Calculated properties

| compound | symmetry | system | measured | functional | remark | result |
|---|---|---|---|---|---|---|
| BaLa₂Sc₂Si₂S | P4/mmm, tetragonal | - | - | r²SCAN | - | E_f -1.1 eV/atom |
| Zn(OH)F | Pnma, orthorhombic | - | Zn(OH)F (Pna21): optical gap = 3.25 eV (298 K, indirect transition assumed in Tauc analysis, UV-Vis Tauc plot) | HSE | - | calculated energy gap 4.8 eV |
| FeIrAl₂ | I4/mmm, tetragonal | - | - | r²SCAN | - | E_f -0.7 eV/atom |
| KCoO2 | R-3m | (10-14) surface, no spin | - | r2SCAN+U+rVV10 | - | E_vac − E_VBM 3.3 eV |
| BiCuSe₂ | P-3m1, trigonal | - | - | r2SCAN+rVV10 | - | calculated lowest direct bandgap 0.28 eV; bandgap calculated with spin–orbit coupling (SOC) 0.00 eV |
| Sc₈GeTe₁₂ | P-3m1, trigonal | - | - | r2SCAN+rVV10 | - | G-modulus 27 GPa; E-modulus 65 GPa |
| Sr₅Bi₂Te₂ | R3, rhombohedral | - | - | r2SCAN+rVV10 | - | E_f -1.5 eV/atom |
| LuCoSi | Pnma, orthorhombic | (1 0 1) facet | - | r²SCAN | on (101), next to Co, Lu and Si | r2SCAN N₂* dissociation barrier 0.84 eV; r2SCAN TS energy for N₂ dissociation relative to the gas-phase molecule and clean surface -0.73 eV; r²SCAN co-adsorption energy of adjacent N₂ fragments -1.71 eV |
| Al2Mo2O8(AsO4) | C2/c | - | - | PBE0 | the magnetic order is undecided | maximum local magnetic moment 0.20 μB; net magnetization 0.04 T; energy advantage of parallel spin alignment over the best alternative arrangement 0.0 meV per magnetic atom |
| Cs5Nb12O32 | P2/m | - | - | r2SCAN, for its lowest face | - | surface energy γ 0.15 J/m^2; work function 1.66 eV |
| Cs₂Sn₂Te₅ | I-42m, tetragonal | - | - | HSE06+D3 | - | V/N 45 Å³ per atom |
| GaNb3O6 | P63/mcm | - | - | r²SCAN | - | V/N 11 Å³ per atom |
| RaSn₂O₅ | C2/c, monoclinic | (0 0 1) facet | - | HSE06, as a correction to r2SCAN | - | HSE06 electron affinity 0.54 eV; ionization energy of the lowest-energy surface (HSE06) 4.58 eV |
| HgSn(BO₃)₂ | R-3, rhombohedral | - | - | G₀W₀@r2SCAN | - | calculated QP gap at the G0W0 level 4.24 eV |
| V7Ir | I4/mmm | (104) surface | - | r²SCAN | - | γ_surf 3.2 J/m^2 |
| SrMgB₂O₅ | P2₁/c, monoclinic | (1 0 0) facet | - | r²SCAN | - | E_vac − E_VBM 6.0 eV |
| GdSc30NbTe16S32 | P1 | - | - | HSE | - | calculated energy gap 1.1 eV |
| Zr₂Al₂SiTe | Cmcm, orthorhombic | - | - | r2SCAN+rVV10 | - | E_f -0.6 eV/atom |
| Sr₂FeMoO₆ | Fm-3m, cubic | - | Sr2FeMoO6 (double perovskite, P4/mmm): band gap = 0 eV (metallic, no gap) | r²SCAN | - | calculated energy gap 0.0 eV |
| Cd₅Zn₇Se₈S₄ | P1, triclinic | - | - | the study of doping limits (r2SCAN, against HSE06's band edges) | - | Fermi-level limit for hole doping, measured upward from the top of the valence band -0.36 eV; n-type pinning energy below the CBM -0.40 eV; max(n-type doping limit below CBM, p-type doping limit above VBM) -0.36 eV |
| LaB₆H | P4/mmm, tetragonal | - | - | r²SCAN | - | net magnetization 0.0 μ_B/atom |
| 2H-GaS | - | - | smallest direct gap = 3.05 eV (hexagonal), band gap = 2.5 eV | HSE | - | calculated lowest direct bandgap 2.71 eV; bandgap calculated with spin–orbit coupling (SOC) 2.40 eV |
| InB₃P₄ | I-42m, tetragonal | - | - | r²SCAN | - | net magnetization 0.0 μ_B/atom |
| Zn2SiO4 | R-3 | - | band gap = 5.4 eV (willemite), density = 4 g/cm³ (willemite, specific gravity of mineral) | r2SCANh | - | calculated lowest direct bandgap 4.48 eV; ρ_calc 4.28 g/cc; energy above the lowest-energy combination of other phases -39 meV atom⁻¹ |
| Na₂MgAlGe₂ | P-4m2, tetragonal | - | - | r²SCAN | - | calculated energy gap 0.0 eV |
| Hf6C5 | C2/m | - | - | r²SCAN | - | E_f -1.0 eV/atom |
| CsK₅Mg₆F₁₈ | Cmcm, orthorhombic | - | - | r2SCAN+rVV10 | - | ρ_calc 3.47 g/cc; energy above the lowest-energy combination of other phases 11 meV atom⁻¹; cohesive energy (E_coh) 4.68 eV/atom |
| NaSbO2(OH)2 | P21/c | - | - | r2SCAN+rVV10 | - | G-modulus 59 GPa; E-modulus 143 GPa |
| Fe₁₂CN₂ | P312, trigonal | - | - | r²SCAN | - | calculated energy gap 0.0 eV |
| Au2TeCl6 | C2/m | - | - | HSE | - | calculated energy gap 2.6 eV |
| Zn₇MnV₁₆O₄₈ | C2/m, monoclinic | - | - | r²SCAN | - | V/N 11 Å³ per atom |
| Zn₂NBr | Pnma, orthorhombic | - | Zn2NBr (Pna21): band gap = 3.28 eV | HSE | - | calculated energy gap 3.3 eV |